DFT results

mBEEF predicts that Ti4MnCo (P2/m) has a computed band gap Eg of 0.00 eV. DFT-PBEsol predicts that a neutral F vacancy (next to 1 Ga) in Ag2CrGaF8 (Cmmm, no. 65) (24-atom supercell, elemental reference states) has an E_f of 4.45 eV. r2SCAN+D3(BJ)-ATM predicts that Ga6As5Sb (Pm) has a computed largest energy gap near the Fermi level of 0.498 eV and a computed energy separation between the highest filled and lowest empty states of 0.498 eV. DFT-r2SCAN predicts that the Cs3AuGe4(1 0 0) surface (Pmmn, no. 59) (17.8 Å slab) has an IP of 2.55 eV. DFT-PBEsol gives S on the Ga site (3-fold site) in FeGa3 (P42/mnm, no. 136) (1 out of 24) (remark: doubtful: the moment doesn't fit the electron count, so bands are partly filled on this k-mesh) a net magnetic moment of the simulation cell (spin only) of 0.704 μB and a maximum local spin moment of 0.223 μB. DFT-HSE06 gives Co on the Mg site (site 2 of 2) in β-MgMoO4 (1 out of 8) an a of 10.29 Å, a cell length b of 9.307 Å, a unit cell dimension c of 7.030 Å, a mean distance between the dopant and its 6 nearest neighbours of 2.100 Å and a volume change per atom of 0.023 %. HSE12 gives the baddeleyite-type HfO2(1 1 0) surface (3.6 Å slab) a CBM depth below vacuum of 1.96 eV. As measured, HfO2 (phase not stated) has an electron affinity of 2.7 eV. DFT-HSE06 predicts that LiLuNiGe (F-43m, no. 216) has a computed band gap Eg of 0.73 eV. DFT-PBEsol gives the Zr2TiN(0 1 0) surface (Immm, no. 71) (4.1 Å slab) a γ_surf of 1.91 J/m2. HSE12 gives the Nb5VW4(1 1 0) surface (P4/mmm, no. 123) (9.0 Å slab) (remark: doubtful: it includes the strain energy of another functional's geometry) a γ_surf of 2.91 J/m2. DFT-HSE06 predicts that As on the Te site in Ga2S2Te (I41md, no. 109) (1 out of 6) (remark: doubtful) has a computed largest energy gap near the Fermi level of 1.499 eV. DFT-PBEsol predicts that the TaWCr2(1 1 0) surface (Fm-3m, no. 225) (6.4 Å slab) has a workfunction of 4.85 eV. DFT-PBEsol gives Li on the Ga site (site 1 of 2) in MgGa3 (I4/mmm, no. 139) (dopant: Li, 3.7%) a DOS near EF (about ±0.4 eV) of 0.366 states/eV per atom. vdW-DF3-opt1 gives the CsIBr2(11-20) surface (R-3m, no. 166) (6.4 Å slab) a CBM depth below vacuum of 4.40 eV. PBE0-1/3 gives Zn2SSe (Pmm2) a computed largest energy gap near the Fermi level of 3.992 eV and a computed energy separation between the highest filled and lowest empty states of 3.992 eV. r2SCAN+D3(BJ) predicts that a neutral W antisite on the Mo site in WMoSSe3 (P21/m, no. 11) (24-atom supercell, elemental reference states) has an E_f of 0.35 eV. DFT (LDA) gives Ge3Si6C (Imm2, no. 44) (remark: doubtful: the average over energy may be far from the value at the Fermi level itself, and can even change the other way) a DOS near EF (about ±0.4 eV) of 0.078 states/eV per atom. DFT-HSE06 predicts that the (11-20) surface of MgTi2C (R-3m) (9.2 Å film) has a workfunction of 3.31 eV. DFT-PBEsol predicts that Sr4PbSe5 (I4/m, no. 87) has an incompressibility of 47 GPa. DFT-r2SCAN predicts that the Ca3Co4Ga2(1 1 0) surface (C2/m, no. 12) (7.6 Å slab) has an average nearest-neighbour interatomic distance of 2.523 Å, a slab thickness d between the centres of the outermost atoms of 6.868 Å and a smallest interatomic separation of 2.321 Å. DFT-r2SCAN gives the SrRuPb2O6(0 0 1) surface (P21/c, no. 14) (16.6 Å slab) (remark: doubtful: it includes the strain energy of another functional's geometry) a γ_surf of 0.69 J/m2. r2SCAN+rVV10 predicts that Cr on the Ge site in stannite Cu2CdGeSe4 (I-42m, no. 121) (1 out of 5) has a computed largest energy gap near the Fermi level of 0.323 eV and a computed energy separation between the highest filled and lowest empty states of 0.323 eV. In experiments on undoped Cu2CdGeSe4 (I-42m), the band gap is 1.29 eV (300 K). DFT-PBEsol gives the Y2Cu2O5(1 0 0) surface (C2/m, no. 12) (11.5 Å slab) a γ_surf of 0.70 J/m2. r2SCAN-L predicts that SrSnH6 (R-3) has a median energy of optical excitations of 6.018 eV.